Computed values

compound & space group & theory & remark & result & expt. \\
\hline
Ti2MoAl5 & No. 47 & MACE-MPA-0 (machine-learned potential) & - & bulk modulus 138 GPa & - \\
CrNi5 & No. 65 & GGA-PBEsol & - & volume 10.5 Å³ per atom & - \\
PbSi7C2Ge6 & Imm2 & DFT-LDA & doubtful: it includes the strain energy of another functional's geometry & energy of formation 0.39 eV per atom & - \\
HfTaTi2N2 & No. 6 & HSE & - & density of states within about 0.2 eV of the Fermi level 0.329 states/eV per atom & - \\
Mg2Cd3Se2Te3 & No. 44 & SevenNet-l3i5 (machine-learned potential) & - & bulk modulus 35 GPa & - \\
Sr6ZrSe8 & No. 225 & HSE & - & calculated band gap 2.78 eV & - \\
Bi2STeI2 & No. 156 & DFT-LDA & without LO-TO splitting & top optical phonon 228 cm⁻¹ & - \\
potassium chloride & No. 194 & r²SCAN & without LO-TO splitting & top optical phonon 162 cm⁻¹ & KCl (Fm-3m): highest zone-centre phonon = 145.4 cm⁻¹ \\